{"formula": "cubic Sr₂CaWO₆", "case": "pressurized to 6 GPa", "xc": "HSE06@PBE", "theoretical band gap [eV]": 4.73, "experiment": "Sr2CaWO6 (double perovskite, P21/c) at ambient pressure: band gap 3.51 eV (powder, optical gap quoted from earlier work)"}
{"formula": "orthorhombic CoPtGeSi", "sg": "Pmn2₁, orthorhombic", "xc": "DFT (PBEsol)", "theoretical band gap [eV]": 0.00}
{"formula": "rhombohedral CdCl₂ (cadmium chloride)", "sg": "R3̄m, rhombohedral", "case": "under biaxial strain of +2% in the (0001) plane", "xc": "r2SCAN+D3(BJ)", "theoretical band gap [eV]": 3.88, "experiment": "unstrained CdCl2 (R-3m): band gap 6.4 eV (single crystal, near-normal-incidence reflectance)"}
{"formula": "orthorhombic CaPbZr₂O₆ (calcium lead zirconium oxide)", "sg": "Pmm2, orthorhombic", "xc": "HSE06@PBE", "theoretical band gap [eV]": 4.65}
{"formula": "monoclinic HfPtS₄ (hafnium platinum sulfide)", "sg": "P2/m, monoclinic", "xc": "GW (G0W0 from LDA)", "remark": "doubtful: the step to a band edge, which was taken from another method's bands, may not hold here", "theoretical band gap [eV]": 1.33}
{"formula": "trigonal AgInBr₂ (silver indium bromide)", "sg": "P3̄m1, trigonal", "xc": "optB88-vdW", "theoretical band gap [eV]": 1.49}
{"formula": "monoclinic HfO2", "sg": "P21/c", "case": "+1.5% biaxial strain in the (001) plane", "xc": "DFT (PBEsol)", "theoretical band gap [eV]": 3.86, "experiment": "unstrained HfO2 (monoclinic, P21/c): band gap 6.0 eV (approximate)"}
{"formula": "PbSnSSe", "sg": "R3m", "case": "-1.6% biaxial strain in the (0001) plane", "xc": "r2SCANh", "theoretical band gap [eV]": 0.00}
{"formula": "In4PAs2Sb", "sg": "R3m", "xc": "vdW-DF-cx", "theoretical band gap [eV]": 0.00}
{"formula": "hexagonal Ga₂TeSe", "sg": "P6̄m2, hexagonal", "xc": "rSCAN", "theoretical band gap [eV]": 0.47, "experiment": "GaTe0.5Se0.5 (alloy, monoclinic, C2/m): band gap 1.8 eV (nanostructure, photoluminescence)"}
{"formula": "rock-salt InN", "xc": "HSEsol", "theoretical band gap [eV]": 0.89, "experiment": "InN (phase not stated): band gap 0.7 eV (approximate, revised value)"}
{"formula": "BaSrTi2O6", "sg": "Amm2", "xc": "PBE+U", "remark": "doubtful", "theoretical band gap [eV]": 2.14, "experiment": "Ba0.5Sr0.5TiO3 (alloy, Pm-3m): optical gap 3.05 eV (film, spin-coated at 5500 rpm on Si, annealed at 850 C, Tauc plot from reflectance)"}
{"formula": "orthorhombic In₄Ga₄Se₆TeS", "sg": "Amm2, orthorhombic", "case": "under uniaxial strain of +2% in the [010] direction", "xc": "DFT (PBE)", "theoretical band gap [eV]": 0.00}
{"formula": "trigonal MgCdSe₂ (magnesium cadmium selenide)", "sg": "P3m1, trigonal", "xc": "DFT-LDA", "theoretical band gap [eV]": 1.36}
{"formula": "tetragonal Pb₃HfSn₂O₉ (lead hafnium tin oxide)", "sg": "P4/mmm, tetragonal", "xc": "mBJ", "theoretical band gap [eV]": 3.55}
{"formula": "rhombohedral Na₂HCl", "sg": "R3̄m, rhombohedral", "case": "under biaxial strain of -0.5% in the (101̄0) plane", "xc": "HSE06@PBE", "theoretical band gap [eV]": 4.98}
{"formula": "hexagonal AuCoAs (gold cobalt arsenide)", "sg": "P6̄2m, hexagonal", "case": "pressurized to 5 GPa", "xc": "DFT (PBE)", "theoretical band gap [eV]": 0.00}
{"formula": "tetragonal SnSiGe₂", "sg": "P4̄m2, tetragonal", "case": "under biaxial strain of +1% in the (001) plane", "xc": "PBE0", "theoretical band gap [eV]": 1.02}
{"formula": "monoclinic MgZn₅O₆ (magnesium zinc oxide)", "sg": "Cm, monoclinic", "case": "under uniaxial strain of -2% in the [100] direction", "xc": "DFT (PBEsol)", "theoretical band gap [eV]": 1.07}
{"formula": "trigonal In₄TeSe₂S", "sg": "P3m1, trigonal", "case": "25% unlike-species pairs, P3m1 ordering", "xc": "HSE06@PBE", "theoretical band gap [eV]": 0.84}
{"formula": "Cd3ZnTe4", "sg": "Cm", "xc": "HSE06@PBE", "theoretical band gap [eV]": 1.44}
{"formula": "tetragonal Cs₂InBiBrCl₅", "sg": "I4mm, tetragonal", "case": "under uniaxial strain of -2.25% in the [001] direction", "xc": "PBE0@PBE", "theoretical band gap [eV]": 2.37}
{"formula": "monoclinic GeSi₂N₄", "sg": "P2₁/m, monoclinic", "case": "under biaxial strain of -3% in the (001) plane", "xc": "HSE06@PBE", "theoretical band gap [eV]": 5.39}
{"formula": "sinoite (Si₂N₂O)", "case": "under biaxial strain of -3% in the (001) plane", "xc": "DFT (r2SCAN)", "theoretical band gap [eV]": 6.20}